Computed values

Experiment gives PbMo6S8 (R-3) a volume of 18.63 Å³/atom (diffraction). Chevrel-phase PbMo6S8 was studied in GFN1-xTB (tight binding), where its volume equals 20 Å³/atom.

Within rVV10, GaInPSb (space group Cm) is found to have a volume of 29 Å³/atom.